Computed values

1. MnSnS4 (manganese tin sulfide) (space group #10), spins antiparallel between neighbouring (100) planes: HSE06 net magnetic moment 0.0 μB per atom
2. intermetallic Zr3Co3Zn2Hg (space group #38), ordered, space group Pm, 50% unlike pairs: PBEsol net magnetic moment 0.0 μB per atom
3. Na2HgMnCl6 (sodium mercury manganese chloride) (space group #146), spins antiparallel between neighbouring (0001) planes: v2-sregTM net magnetic moment 0.0 μB per atom
4. pyrite-type nickel fluoride, parallel spin alignment: DD-RSH-CAM net magnetic moment 0.7 μB per atom
5. CrHgO2 (chromium mercury oxide) (space group #166), parallel spin alignment: LDA (VWN) net magnetic moment 0.6 μB per atom
6. SmAg2Ge2 (samarium silver germanide) (space group #139), (001)-plane biaxial strain: -1%: PBEsol net magnetic moment 1.1 μB per atom
7. intermetallic Mo5Fe (space group #12): PBEsol net magnetic moment 0.4 μB per atom
8. intermetallic FeCo2Sn (space group #123), +1.6% (001) biaxial strain, out-of-plane dimension fixed: LDA net magnetic moment 1.3 μB per atom [lab value: FeCo2Sn (Fm-3m): saturation moment per atom = 1.295 μB (film, 5 K, magnetometry)]
9. MnFe2Si (space group P4/mmm), spins 120° spiral: PBEsol net magnetic moment 0.0 μB per atom [lab value: MnFe2Si (L2_1, Fm-3m): saturation moment per atom = 0.44 μB]
10. CeZnCd (space group P-62m): r2SCAN (remark: doubtful) net magnetic moment 0.4 μB per atom
11. VMo2TaSe8 (vanadium molybdenum tantalum selenide) (space group #156): r²SCAN+rVV10 net magnetic moment 0.1 μB per atom
12. cerium oxyfluoride (CeOF) (space group #194): TM net magnetic moment 0.3 μB per atom
13. intermetallic Sc6CoNi (space group #47): PBEsol (remark: doubtful) net magnetic moment 0.1 μB per atom
14. intermetallic Fe3Ni (space group #123): vdW-DF-cx net magnetic moment 2.1 μB per atom
15. intermetallic RhNi7 (space group #225), (001)-plane biaxial strain: -1.6%: r2SCAN net magnetic moment 0.8 μB per atom
16. Na2OsRuF12 (space group C2): PBEsol (remark: doubtful: the run may have ended in a false, metastable or unconverged electronic or spin state) net magnetic moment 0.0 μB per atom